DFT results

Q: What does revPBE give for RuCo3Si4 (space group R3, No. 146) (-0.5% [1-100] uniaxial strain)?
A: The net magnetic moment is 0.11 μB/atom.

Task: estimate the PBE result for a nanosheet of HfZrS4 (isotropic in-plane strain of +6%) (remark: doubtful).
Answer: hole mass (harmonic mean over directions) 1.107 m_e

Task: estimate the PBE+D3(BJ) result for ZnSn3O4 (space group P4mm).
Answer: density 5.860 g/cm³, mean distance to the nearest neighbour 2.157 Å, lattice constant a 3.871 Å, lattice constant c 9.181 Å and mean distance from the Zn site to its 4 nearest neighbours 2.008 Å

Q: What does LDA give for Cd2VAsO7 (space group Cm, No. 8)?
A: The computed band gap is 2.85 eV.

Task: estimate the rev-vdW-DF2 result for iron(III) oxychloride (space group P2/c, No. 13).
Answer: volume 15.9 Å³/atom
Experiment gives FeOCl (Pmmn) a volume of 16.47 Å³/atom (diffraction).

Task: estimate the PET-OMAD-S+D3(BJ) (machine-learned potential) result for As2SeTe2 (space group R3m).
Answer: bulk modulus 60 GPa

Task: estimate the rigid-ion Morse (force field) result for GeSi2O6 (space group C2, No. 5) (under biaxial strain of -0.5% in the (001) plane).
Answer: energy relative to the unstrained cell 0.165 meV/atom and mean in-plane stress, positive in tension -0.384 GPa

Q: What does r2SCAN+D3(BJ) give for zincblende gallium mononitride (+1.5% [111] uniaxial strain)?
A: The volume is 11.7 Å³/atom.
When unstrained GaN (P63mc) is measured, the volume is 11.52 Å³/atom (diffraction).